SnSeS (space group #74) by WC → computed energy gap 0.34 eV; vs expt.: SnSeS (alloy, P-3m1): band gap 1.59 eV (nanostructure, diffuse reflectance)
ordered W₀.₅Mo₀.₅TeS, sheet by DFT (PBE) → mean NN distance 2.513 Å, distance between the outermost atomic planes 3.885 Å, lattice constant a 3.358 Å, cell length b 5.748 Å, mean nearest-neighbour (NN) distance of sulfur for a coordination number of 3 2.416 Å, mean nearest-neighbour (NN) distance of tellurium for a coordination number of 3 2.737 Å
In3GaTe2Se2 (space group P3m1), Cl substituting for Se (next to 3 Ga), 1 in 8 by PBE+D3(BJ) → substitution energy 0.14 eV
SnPbO₂ (space group #129) by HSE06@PBE → computed energy gap 1.19 eV
SnSb, (100) film, about 9 Å thick, with Ge for the outermost Sn by DFT (PBE) → work function 4.38 eV
ordered Na₅InSe₃.₅S₀.₅ (space group #6) by HSE06@PBE → computed energy gap 2.38 eV
ordered W₀.₂₅Mo₀.₇₅N (space group #164), neutral W monovacancy (V(W)), 32 atoms/cell by DFT (PBE) → average DOS within approximately ±0.4 eV of the Fermi level 0.397 states/eV per atom
RhPtCu6 (space group P-6m2) by DFT (PBEsol) → average DOS within approximately ±0.4 eV of the Fermi level 0.612 states/eV per atom
NiAs₂(111) surface (space group #225), t_film = 10.2 Å by DFT (PBE) → average DOS within approximately ±0.2 eV of the Fermi level 0.454 states/eV per atom
Heusler LiNi₂Sn(110) surface, t_film = 10.6 Å by r2SCAN meta-GGA → computed energy gap 0.00 eV
rock-salt EuO by DFT (PBE) → atomic volume 16.2 A^3/atom; vs expt.: volume 17.01 Å³/atom (diffraction)
Zn4Se3S (space group P-43m) by Stillinger-Weber (force field) → atomic volume 22.1 A^3/atom